First-principles data

r2SCAN meta-GGA gives BiAlPb₂O₆ in Fm3̄m (at 6 GPa) a volume of 12.4 Å³/atom. MACE-MPA-0 (machine-learned potential) predicts that InNi₂Ge in Fm3̄m has a volume of 14.5 Å³/atom. HSE06 hybrid DFT gives Ru₂CaSrO₆ in P4/mmm (at 8 GPa) (remark: doubtful) a largest atomic spin magnetic moment of 1.092 μB. DFT (PBEsol) gives Pt2Bi3Sb in P21 a volume of 24.6 Å³/atom. PET-OMat-S+D3(BJ) (machine-learned potential) gives CuPt-ordered Ga₂PAs a bulk elastic modulus of 75 GPa. DFT (PBE) predicts that Zn₃MgSe₄ in P3m1 (biaxially strained by +4.5% in the (0001) plane) has a total energy per atom referenced to zero strain of 28.18 meV/atom and a direction-averaged in-plane stress σip (positive for tension) of 4.151 GPa. DFT (PBEsol) gives C15 ZrV2 in Fd-3m a volume of 15.9 Å³/atom. Experiment gives ZrV2 (Fd-3m) a volume of 17.01 Å³/atom (diffraction). HSE06@PBE predicts that Ga4SeS3 in P3m1 (+1% biaxial strain in the (0001) plane) has a calculated Eg (direct) of 1.978 eV. DFT (PBE) gives InYB₂N₄ in R3m a calculated band gap of 0.00 eV. DFT (PBE) predicts that CdRbGeAs₂ in P1̄ (-3.6% strain along the [100] axis, no transverse cell relaxation) has a CBM effective mass of 0.38 m0. DFT-LDA gives CdSiN₂ in P6̄m2 a volume of 13.7 Å³/atom. DFT (PBE) predicts that BiSn₂ScO₆ in Imm2 has an enthalpy of formation of -1.57 eV per atom.